Simulation summary

Formula  Symmetry  Case  Theory  Remark  Net moment [μB/atom]  experiment
VNbS4  -  atomically thin sheet  DFT (LDA)  -  0.00  -
cubic MnPtAlSn  F-43m, no. 216  -  DFT (r2SCAN)  -  1.01  -
rhombohedral MnPtNi2  R-3m, no. 166  -  DFT (PBEsol)  not the ground state  1.02  -
orthorhombic VRuSi  Ima2, no. 46  -  DFT (PBE)  -  0.23  -
tetrataenite (NiFe)  -  -4.5% (001) biaxial strain, out-of-plane dimension fixed  DFT (PBE)  -  1.44  unstrained Fe0.5Ni0.5 (alloy, Fm-3m): saturation moment per atom = 1.56 μB (single crystal, 300 K, disordered, volume magnetization)
hexagonal Ta3FeS6  P6_322, no. 182  FM ordering  DFT (r2SCAN)  -  0.11  -
TiTaO4  Cmmm  +1% biaxial strain in the (100) plane  DFT (PBEsol)  -  0.11  -
orthorhombic ordered Hf0.5Ti0.5NbO4  Cmm2, no. 35  -1.5% axial strain in the [001] direction  LAK  doubtful: the run may have ended in a false, metastable or unconverged electronic or spin state  0.01  -
hexagonal Co4MgGe  P-6m2, no. 187  -  DFT (LDA)  -  0.60  -
tetragonal La3FeAl2O9  P4/mmm, no. 123  (110) in-plane biaxial strain of +2%  DFT (PBEsol)  -  0.16  -
Sr2FeNiO6  P4/mmm  -  DFT (PBE)  doubtful  0.38  SrFe0.5Ni0.5O3 (alloy, Pm-3m): saturation moment per atom = 0.36 μB (5 K, SQUID magnetometry)
orthorhombic BaCoSO  Cmcm, no. 63  (100) in-plane biaxial strain of -1%  WC  -  0.75  -